Task: estimate the DFT-PBEsol result for ordered RbBr0.5I0.5 [P4/mmm].
Answer: a-axis lattice constant 5.016 Å, lattice parameter c 7.094 Å, ρ 3.515 g/cm³, mean distance to the closest neighbouring atom 3.547 Å and shortest interatomic distance 3.547 Å

Q: What does DFT-r2SCAN give for a neutral Te-on-Ag antisite in KAgTe [P4/nmm] (24-atom cell, from the pure elements) (remark: doubtful: it includes the strain energy of another functional's geometry)?
A: The E_form is 1.93 eV.

Task: estimate the DFT-PBE result for an ultrathin sheet of ordered Sb2Te1.75S1.25.
Answer: mean distance to the closest neighbouring atom 2.688 Å, vertical distance between the top and bottom atoms 5.799 Å, a-axis lattice constant 8.314 Å, b 11.01 Å, mean nearest-neighbour (NN) distance of tellurium for a coordination number of 3 3.042 Å and mean nearest-neighbour (NN) distance of sulfur for a coordination number of 3 2.742 Å

Q: What does MACE-MPA-0 (machine-learned potential) give for Ca6SnPbO2 [Fm-3m]?
A: The polycrystalline transverse sound velocity is 3.126 km s⁻¹ and the θ_D from elastic constants is 359.6 K.

Q: What does DFT-r2SCAN give for CuInSe2 [R3m]?
A: The N(E) within ~0.4 eV of E_F is 0.113 states/eV per atom.

Q: What does DFT-PBEsol give for Ni6AuCu2Sn3(10-10) surface [P-3m1] (10.9 Å thick)?
A: The mean distance to the closest neighbouring atom is 2.488 Å, the film thickness measured between the outermost atomic centers is 9.697 Å and the shortest interatomic distance is 2.359 Å.

Task: estimate the DFT-HSE06 result for the neutral V_Mo defect (site 2 of 3) in ordered W0.25Mo0.75S2 [Pmm2] (cell size N_atoms = 24) (remark: doubtful: the moment doesn't fit the electron count, so bands are partly filled on this k-mesh).
Answer: calculated energy gap between occupied and unoccupied states 0.000 eV, net spin magnetization integrated over the cell 1.5 μB and largest single-site spin moment (m_max) 0.184 μB

Q: What does DFT-PBEsol give for Ti2CrN3 [Immm]?
A: The N(E) within ~0.2 eV of E_F is 0.375 states/eV per atom, the spin polarization near E_F is -17.91 % and the largest single-site spin moment (m_max) is 2.142 μB.

Task: estimate the optB88-vdW result for LaSi2NbO8(100) surface [I-4m2] (6.9 Å thick).
Answer: electron affinity (EA) 4.80 eV

Task: estimate the DFT-PBE result for TiMo2ReS8 [Pmm2].
Answer: N(E) within ~0.4 eV of E_F 0.445 states/eV per atom

In experiments on GeO2 (amorphous, vitreous), the Young's modulus is 43.3 GPa (298 K). In experiments on GeO2 (tetragonal, P42/mnm), the shear modulus is 150 GPa.
Task: estimate the DFT-r2SCAN result for alpha-cristobalite GeO2 [P41212].
Answer: Voigt–Reuss–Hill shear modulus 25.77 GPa, modulus of elasticity (Hill average) 54.51 GPa, elastic stiffness c11 48.92 GPa, elastic stiffness c12 2.56 GPa, elastic stiffness c13 9.67 GPa and elastic stiffness c33 43.18 GPa

Task: estimate the CHGNet 0.3.0 (machine-learned potential) result for ordered Hf0.5Zr0.5O2(010) surface [P21/m] (5.4 Å thick).
Answer: surface energy per unit area 1.16 J/m2

Q: What does WC give for the neutral V_O defect (next to 4 Mg and 2 Zn) in ordered Mg0.75Zn0.25O [Cmmm] (32-atom cell, μ_i = μ_i(pure element)) (remark: doubtful: it includes the strain energy of another functional's geometry)?
A: The E_form is 5.92 eV.

Experimentally, GeSe (Pnma) has an electron affinity of 4.27 eV (ionisation energy less the band gap).
Task: estimate the r2SCAN+rVV10 result for an ultrathin sheet of alpha-GeSe [Pnma] (2L).
Answer: electron affinity (EA) 3.55 eV

Task: estimate the DFT-PBEsol result for ordered Ga0.4Al0.6As(11-20) surface [R3m] (8.1 Å thick).
Answer: calculated E_g^dir 1.488 eV

Task: estimate the DFT-PBEsol result for ScBC [P63/mmc].
Answer: N(E) within ~0.4 eV of E_F 0.139 states/eV per atom